## Pb2Si4As3P3, 2D sheet
r2SCAN results
calculated smallest direct gap: 1.478 eV

## hexagonal TaWAs2Cl2 (P-6m2, No. 187), 6 GPa
PBE+D3(BJ) results
volume: 17.0 Å³ per atom

## triclinic SnGeS3Se (P1, No. 1), +1.5% (001) biaxial strain
PBEsol results
mean electron effective mass: 0.30 electron masses

## PbCd5S2Se4 (Cm)
MACE-MPA-0 (machine-learned potential) results
lowest optical phonon at the zone centre (negative if imaginary): 10.96 cm⁻¹

## MgZnO2 (P3m1), +0.5% biaxial strain in the (0001) plane
rigid-ion Morse (force field) results
energy relative to the unstrained cell: 0.267 meV/atom
mean in-plane stress, positive in tension: 0.719 GPa

## rhombohedral BiInGa2O6 (R3, No. 146)
PBEsol results
mean electron effective mass: 0.43 electron masses

## K2PtCl6-type rubidium hexachlorotitanate, in the K2TiCl6 lattice
HSE06 results
calculated smallest direct gap: 3.507 eV

## hexagonal KTlIn2C2 (P-6m2, No. 187)
PET-MAD-S 1.6 (machine-learned potential) results
remark: without LO-TO splitting
highest zone-center phonon frequency: 505 cm⁻¹

## CoPtNi6 (Fm-3m)
PET-OMat-S (machine-learned potential) results
bulk modulus: 199 GPa

## hexagonal boron nitride (P6_3/mmc, No. 194), initialized in the NiAs-type phase
rev-vdW-DF2 results
energy relative to the wurtzite structure: 1751 meV/atom

## hexagonal nickel monosilicide (P6_3/mmc, No. 194), hexagonal wurtzite as starting point
GFN1-xTB (tight binding) results
volume: 16.5 Å³ per atom
experiment: NiSi (Pnma): volume 12.15 Å³/atom (diffraction)

## PdNiSi2 (P21), -2.25% uniaxial strain along [001], other dimensions held
PBEsol results
remark: doubtful
shortest distance from Si to its first shell of neighbours: 2.387 Å

## tetragonal perovskite potassium niobate, -2.25% strain along [110], no Poisson relaxation
PET-OMAD-S (machine-learned potential) results
energy relative to the unstrained cell: 6.426 meV/atom
uniaxial stress, positive in tension: -7.256 GPa

## Tm2Co6Ga3 (R-3c)
PBE results
lattice constant a: 7.542 Å
lattice constant c: 20.06 Å

## CsCl-type RuTa
r2SCAN results
volume: 15.8 Å³ per atom
experiment: volume 16.19 Å³/atom (diffraction)

## rhombohedral AgLi5AlSn (R3m, No. 160), uniaxial [0001] strain of -1.6%
PBEsol results
lattice constant a: 4.557 Å
lattice constant c: 21.89 Å
density: 3.648 g/cm³
mean distance to the nearest neighbour: 2.696 Å
shortest distance from Al to its first shell of neighbours: 2.608 Å
longest distance from Al to its first shell of neighbours: 2.787 Å

## monoclinic AuCu5Sn4Bi2 (Cm, No. 8), -0.75% (001) biaxial strain
PBEsol results
volume: 19.7 Å³ per atom

## rutile tin dioxide
PBEsol results
remark: without LO-TO splitting
highest zone-center phonon frequency: 733 cm⁻¹
experiment: highest zone-centre phonon 779.2 cm⁻¹ (rutile, powder, Raman)

## rock-salt TiN (Fm-3m)
PBEsol results
density of states within about 0.2 eV of the Fermi level: 0.404 states/eV per atom
mean Fermi velocity: 7.320 10⁵ m/s

## NbWS4, 2D sheet
PBE results
work function: 5.97 eV

## cubic Ta4GeC3 (P-43m, No. 215)
PET-OMAD-S (machine-learned potential) results
volume: 15.9 Å³ per atom

## LiSbS2 (P3m1)
WC results
formation energy: -0.60 eV per atom

## germanium
GFN1-xTB (tight binding) results
Vickers hardness (empirical estimate): 4.942 GPa
longitudinal speed of sound in a polycrystal: 4.780 km/s
transverse speed of sound in a polycrystal: 2.572 km/s
elastic Debye temperature: 294.8 K
experiment: microindentation hardness 7.644 GPa, longitudinal speed of sound 5400 m/s, transverse speed of sound 3.1 km/s (293 K), Debye temperature 362 K (value at 0 K)

## tetragonal RuFe2Pt (P4/mmm, No. 123), -0.5% (001) biaxial strain
PBEsol results
net magnetic moment: 0.00 μB per atom